First-principles data

pyrite FeS2 (Pa-3) by BEEF-vdW -> polycrystalline shear modulus G 128 GPa, isotropic modulus of elasticity E 295 GPa, Poisson's ratio (polycrystalline average) 0.151, c11 367 GPa, c12 27.8 GPa, c13 27.8 GPa; vs expt.: shear modulus = 132.5 GPa (pyrite), Young's modulus = 286.8 GPa (pyrite, 298 K, average value), Poisson's ratio = 0.137 (pyrite), C11 = 362 GPa (pyrite, single crystal), C12 = 31 GPa (single crystal, 300 K)
spinel Cr2ZnO4 by r2SCAN+U -> polycrystalline shear modulus G 78.7 GPa, isotropic modulus of elasticity E 209 GPa, Poisson's ratio (polycrystalline average) 0.325, c11 280 GPa, c12 158 GPa, c13 158 GPa
YAl2 intermetallic (Fd-3m) by r²SCAN -> polycrystalline shear modulus G 68.5 GPa, isotropic modulus of elasticity E 162 GPa, Poisson's ratio (polycrystalline average) 0.184, c11 189 GPa, c12 33.7 GPa, c13 33.7 GPa; vs expt.: C11 = 171 GPa
Mn2SiO4 (Pnma) by r2SCAN0 -> polycrystalline shear modulus G 57.6 GPa, isotropic modulus of elasticity E 151 GPa, Poisson's ratio (polycrystalline average) 0.314, c11 174 GPa, c12 96.2 GPa, c13 90.6 GPa; vs expt.: shear modulus = 54 GPa (olivine, single crystal, 298 K, isotropic average), Poisson's ratio = 0.315 (300 K, isotropic, derived from measured elastic moduli)